Ga3NAs2 (Imm2) / r2SCAN / volume per atom 18.3 Å³/atom
Fe3Rh4Ge (P4/mmm), 8 GPa / r2SCAN / magnetic moment 1.58 μ_B/atom
Mg2Zn2SnGeO8 (C2/m) / rigid-ion Morse (force field) / polycrystalline transverse sound velocity 3.674 km/s / elastic Debye temperature θD 550.6 K
CaAl2ZrO6 (R3) / MACE-MPA-0+D3(BJ) (machine-learned potential) (remark: without LO-TO splitting) / highest-frequency Γ mode without LO–TO splitting 746 cm-1
BaCrNiAs2 (I-4m2), at 16 GPa / PBEsol+SOC / magnetic moment 0.36 μ_B/atom
MgZnO2 (P4/nmm), uniaxial [100] strain of -1.5% / PBEsol (remark: without LO-TO splitting) / highest-frequency Γ mode without LO–TO splitting 563 cm-1
Sr2BN2Cl (R-3m) / PBEsol / minimum optical phonon frequency ω_min at the Γ point (imaginary modes negative) 53.76 cm-1 / average high-frequency dielectric constant 3.494 / long-wavelength refractive index n∞ averaged over polarisation directions 1.869 / optical birefringence (extraordinary minus ordinary) 0.069
Zn5NiO6 (C2/m) / r2SCAN / hole effective mass (harmonic mean over directions) 1.044 m0 / largest on-site spin moment 1.659 Bohr magnetons
NiGaO3 (P63/mmc), biaxial ε∥ = +0.5%, (11-20) plane / rev-vdW-DF2 / magnetic moment 0.20 μ_B/atom
β-cristobalite silica (I-42d) / PBEsol (remark: without LO-TO splitting) / highest-frequency Γ mode without LO–TO splitting 1110 cm-1 [expt.: SiO2 (P42/mnm): highest zone-centre phonon 966.2 cm⁻¹ (Raman)]
ZrCu2Ge2 (Fmmm) / PBEsol (remark: doubtful: it relaxed to a cell whose proportions differ from the given one's by over 8%) / DOS near EF (about ±0.4 eV) 0.318 states/eV per atom / ω_max(Γ) of the simulation cell 316.1 cm-1
dititanium nitride (Ti2N) (P-3m1) / r2SCAN (remark: without LO-TO splitting) / highest-frequency Γ mode without LO–TO splitting 572 cm-1